Calculations on tetragonal SrC2 [#139] (-3% uniaxial strain along [110]) with PBEsol+D4 yield a volume of 17.8 A^3/atom. In experiments on unstrained SrC2 (I4/mmm), the volume is 19.09 Å³/atom (diffraction).
Calculations on Be5 Cd1 S3 Te3 [#156] with LDA yield a volume of 19.2 A^3/atom.
With PBE, we obtain for Cs3KAg2Sb2 [Pm] a volume of 41.9 A^3/atom.
With MACE-MPA-0 (machine-learned potential), we obtain for Br3 Pb1 Tl1 [#221] a volume of 42.6 A^3/atom.
Calculations on ordered In1.5Al0.5O3 [#146] with PBE yield a volume of 12.0 A^3/atom.
With PET-OMat-S (machine-learned potential), we obtain for B1 C3 Co1 Sc3 [#8] (+1.5% uniaxial strain along [100]) a volume of 11.6 A^3/atom.
Calculations on Ge2 Ta1 W1 [#123] with MACE-MPA-0 (machine-learned potential) yield a volume of 17.1 A^3/atom.
Calculations on Ca3Au8 [Im-3m] (at 1.5 GPa) with PBEsol yield a volume of 21.4 A^3/atom.
With MACE-MPA-0 (machine-learned potential), we obtain for Ag1 Pt2 Zn1 [#123] (-3% biaxial strain in the (001) plane) a volume of 15.3 A^3/atom.
Calculations on TaMoS4 [P-3m1] (-1.6% biaxial strain in the (10-10) plane) with PBE+D3(BJ) yield a volume of 17.6 A^3/atom.
With PBEsol, we obtain for Ge1 Ru1 Si3 W1 [#99] a volume of 13.6 A^3/atom.
With PBE+U, we obtain for Co1 Eu1 Rh8 Si2 [#141] a volume of 15.2 A^3/atom.
Calculations on ordered GeSe0.25Te0.75 [#12] (at 2 GPa) with PET-MAD-S 1.6 (machine-learned potential) yield a volume of 24.7 A^3/atom.
With RPBE, we obtain for ordered Mg0.2Hg0.8Se0.4Te0.6 [#119] a volume of 34.7 A^3/atom.
With RPBE, we obtain for B1 ScN (+3% uniaxial strain along [001]) a volume of 11.9 A^3/atom. Experimentally, unstrained ScN (Fm-3m) has a volume of 11.46 Å³/atom (diffraction).
Calculations on ordered Sn0.25Si0.75O2 [#5] with PBEsol yield a volume of 15.4 A^3/atom.
Calculations on Mo3 S8 Ta1 [#187] (+1.5% uniaxial strain along [0001]) with r2SCAN+D3(BJ) yield a volume of 18.5 A^3/atom.
With Stillinger-Weber (force field), we obtain for ordered Hg0.875Zn0.125Se0.375Te0.625 [#160] (+1.5% biaxial strain in the (0001) plane) a volume of 31.3 A^3/atom.
With PBEsol, we obtain for tetragonal PbTiO3 [#99] (+1% biaxial strain in the (001) plane) a volume of 12.5 A^3/atom. Experiment gives unstrained PbTiO3 (P4mm) a volume of 12.62 Å³/atom (298 K, diffraction).
Calculations on Hf1 N1 Ti1 [#31] (+2.4% biaxial strain in the (010) plane) with PBEsol yield a volume of 13.8 A^3/atom.
With SevenNet-0 (machine-learned potential), we obtain for ordered Zr0.5Ti0.5Si [#11] (+2% biaxial strain in the (100) plane) a volume of 16.8 A^3/atom.
Calculations on ordered Sn0.25Ge0.25Si0.5O2 [#71] with PBE+U yield a volume of 9.8 A^3/atom.
Calculations on Sn4S7Te [R3m] (-1% biaxial strain in the (0001) plane) with LDA yield a volume of 23.3 A^3/atom.
With PBE, we obtain for Fe1 Mn1 Ni1 [#107] (remark: not the ground state) a volume of 11.1 A^3/atom.